## ThCr2Si2-type SrCo2P2 (space group I4/mmm)
r2SCAN results
V/N: 16.5 A^3/atom
expt.: volume = 16.71 Å³/atom (diffraction)

## Ba2Ge2Bi (space group P2_1/m)
r2SCAN results
V/N: 37.9 A^3/atom

## Y3Pt4Ge4 (space group Immm)
r2SCAN results
V/N: 18.6 A^3/atom

## ZrNb2MnFe4(10-14) (space group R3m)
r2SCAN results
γ_surf: 2.44 J m⁻²

## WIr3Si4 (space group P-6m2)
r2SCAN results
mass per unit volume: 12.86 g/cm^3
formation energy with respect to competing phases: 343 meV per atom
E_coh per atom: 6.28 eV per atom
D(E_F): 0.42 per eV per atom

## Cu5InSe4 (space group P1)
r²SCAN+rVV10 results
V/N: 19.6 A^3/atom

## ordered Ba0.5Ca0.5SnSb2 (space group Cm)
r2SCAN results
mass per unit volume: 5.48 g/cm^3
formation energy with respect to competing phases: 39 meV per atom
E_coh per atom: 3.19 eV per atom
D(E_F): 0.12 per eV per atom

## TaVGe2 (space group R3)
r2SCAN results
calculated band gap: 0.00 eV

## NiCoMoS4 (space group Pmm2)
r²SCAN+rVV10 results
site magnetic moment (max.): 2.04 μ_B
J_s: 0.10 T
absolute spin polarisation at the Fermi level: 52 %
lowest energy among non-FM spin configurations, referenced to FM: 6 meV per magnetic atom

## Co3Si(10-10) (space group P6_3/mmc)
r2SCAN results
electron work function: 4.73 eV

## TiCu3Au2 (space group Cmcm)
r2SCAN results
V/N: 14.2 A^3/atom

## ScNi2Al (space group P6_3/mmc)
r2SCAN results
mass per unit volume: 5.48 g/cm^3
formation energy with respect to competing phases: 38 meV per atom
E_coh per atom: 4.80 eV per atom
D(E_F): 0.80 per eV per atom